Calculated properties

We ran SevenNet-l3i5 (machine-learned potential) on ordered Ge0.75Sn0.25 (#160) (+1.5% uniaxial strain along [11-20]) and found that its volume is 26.5 Å³ per atom.
We ran CHGNet 0.3.0 (machine-learned potential) on europium(II) titanate (EuTiO3) (#221) (+1% uniaxial strain along [110]) and found that its volume is 12.2 Å³ per atom. When unstrained EuTiO3 (Pm-3m) is measured, the volume is 11.91 Å³/atom (diffraction).
We ran RPBE on Sn4Ge3C (#215) and found that its volume is 26.8 Å³ per atom.
We ran DFT (PBEsol) on fcc elemental iron (#225) (remark: not the ground state; doubtful) and found that its volume is 9.9 Å³ per atom. Measurements on Fe (Fm-3m) find a volume of 11.89 Å³/atom (diffraction).